First-principles data

orthorhombic ZnTe2O6 [Pbcn]
functional: HSE06
calculated electronic band gap: 4.1 eV

LaPdSbO [P4/nmm]
functional: r²SCAN
calculated electronic band gap: 0.0 eV

hexagonal Cu2BaSi [P6_3/mmc]
functional: r²SCAN
calculated electronic band gap: 0.0 eV

Sn3Ta4O16 [I-43m]
functional: HSE06
calculated electronic band gap: 5.0 eV

tetragonal PtNi2 [I4_1/amd]
functional: r²SCAN
calculated electronic band gap: 0.0 eV

rhombohedral InMoP3O12 [R-3]
functional: HSE06
calculated electronic band gap: 3.0 eV

monoclinic Ba12Sr4Ca7GeMo8O48 [Cm]
functional: HSE06
calculated electronic band gap: 1.7 eV

rock salt NbC [Fm-3m]
functional: r²SCAN
calculated electronic band gap: 0.0 eV
measured: band gap 0 eV (a metal, no gap)

RaBaWO5 [Pnma]
functional: HSE06
calculated electronic band gap: 4.2 eV

orthorhombic Cd2OF2 [Ibca]
functional: HSE06
calculated electronic band gap: 2.8 eV

willemite-II Si3N4
functional: HSE06
calculated electronic band gap: 5.5 eV
measured: Si3N4 (amorphous): band gap 5.0 eV (approximate value)

monoclinic ZnSbO3F [Cm]
functional: QSGW
calculated electronic band gap: 4.8 eV

orthorhombic ScGe4 [Cmcm], no spin
functional: r²SCAN
calculated electronic band gap: 0.0 eV

tetragonal BeAgNaSiS4 [I-4]
functional: r²SCAN
calculated electronic band gap: 3.2 eV

orthorhombic CoY2Ca [Pnma]
functional: r²SCAN
calculated electronic band gap: 0.0 eV

RbB4CN3 [C2/c]
functional: HSE06
calculated electronic band gap: 2.2 eV

AgSbTe2 [P4/mmm]
functional: HSE06
calculated electronic band gap: 0.0 eV
measured: AgSbTe2 (alloy, Fm-3m): optical gap 0.38 eV (295 K, infrared diffuse reflectance onset)

rhombohedral CsBO2 [R-3c]
functional: HSE06
calculated electronic band gap: 5.6 eV

Li2BaSi [Pmmn]
functional: HSE06
calculated electronic band gap: 0.0 eV

Sr2MnGe3(PO4)6 [P-1]
functional: r2SCANh
calculated electronic band gap: 5.5 eV

trigonal CdAg12Ca5Te12 [P-31m]
functional: HSEsol
calculated electronic band gap: 0.8 eV

orthorhombic In2Sc3Cu5O10 [C222_1]
functional: HSE06
calculated electronic band gap: 3.0 eV

rhombohedral MoAlS3 [R-3]
functional: HSE06
calculated electronic band gap: 0.8 eV

cubic SnCoNb [F-43m]
functional: r²SCAN
calculated electronic band gap: 1.2 eV

Ca4Zn2As2Te3 [P-3m1]
functional: HSE06
calculated electronic band gap: 1.1 eV

rhombohedral PbGa26GeAs26 [R3m]
functional: r2SCANh
calculated electronic band gap: 1.2 eV

Ruddlesden-Popper SnBa2O4
functional: r²SCAN
calculated electronic band gap: 3.5 eV

rhombohedral ScCs3Br6 [R-3c]
functional: HSE06
calculated electronic band gap: 4.7 eV

rhombohedral Ag6TeO8 [R-3]
functional: HSE06
calculated electronic band gap: 0.7 eV

Eu2BeSi3 [P63/mmc]
functional: r²SCAN
calculated electronic band gap: 0.0 eV

triclinic Pt6Ni2Si8H [P1], no spin
functional: r²SCAN
calculated electronic band gap: 0.0 eV

monoclinic V3AlO9 [C2/c]
functional: r²SCAN
calculated electronic band gap: 2.7 eV